Calculated properties

compound, space group, system, experimental value, functional, remark, result
tetragonal MgLa3Al2, P4/mmm, "(110) face, slab thickness = 10.6 Å", -, DFT-PBEsol, -, density of states N(E) averaged over approximately EF ± 0.2 eV 1.000 states/eV per atom
tetragonal FeCo2Al3, P4/mmm, "(110) face, slab thickness = 6.0 Å", -, DFT-PBEsol, -, calculated band gap 0.00 eV
monoclinic TaNb5Te8, Pm, -, -, OFR2, doubtful: it includes the strain energy of another functional's geometry, formation energy per atom -0.50 eV/atom
Hf4C3S, R-3m, "neutral H interstitial, 32-atom cell", -, DFT-PBEsol, -, density of states N(E) averaged over approximately EF ± 0.4 eV 0.248 states/eV per atom
Cs2AgFeCl6, Fm-3m, -, "ordered moment 3.5 μB (for Fe, 1.5 K, neutron powder diffraction)", EV93, not the ground state, largest local magnetic moment (spin contribution) 3.907 μ_B
rhombohedral BaPtGa2, R-3m, "(11-20) face, slab thickness = 4.3 Å", -, DFT (r2SCAN), -, density of states N(E) averaged over approximately EF ± 0.2 eV 0.522 states/eV per atom
hexagonal CaLa2Ag6, P6/mmm, -, -, DFT-PBEsol, -, bulk modulus B 57 GPa
monoclinic TiAg2Cu3Al4, Cm, "(010) face, slab thickness = 4.1 Å", -, DFT-PBEsol, -, calculated band gap 0.00 eV
Mg4Sc5Rh, P4/mmm, "(101) surface, 9.6 Å film", -, DFT (r2SCAN), -, surface energy σ 1.30 J/m2
BaBe2N2, I4/mcm, "(101) surface, 4.7 Å film", -, r2SCAN+rVV10, -, EA 1.00 eV
orthorhombic WRu2Ir, Cmcm, -, -, DFT-PBEsol, -, bulk modulus B 359 GPa
orthorhombic SnGe6S5Te2, Imm2, -, -, PET-OMat-S (machine-learned potential), -, formation energy per atom -0.17 eV/atom
orthorhombic AuAg3, Cmcm, "(001) face, slab thickness = 7.1 Å", -, DFT (r2SCAN), -, surface energy σ 0.92 J/m2
monoclinic Mg4NiO5, C2/m, "(100) face, slab thickness = 17.1 Å", -, HISS, -, largest local magnetic moment (spin contribution) 1.757 μ_B
BaGaAlTe4, P4/nbm, -, -, DFT-PBEsol, -, bulk modulus B 25 GPa
Fe2SN3, Pm, -, -, MACE-MPA-0 (machine-learned potential), doubtful: it relaxed to a cell whose proportions differ from the given one's by over 8%, bulk modulus B 91 GPa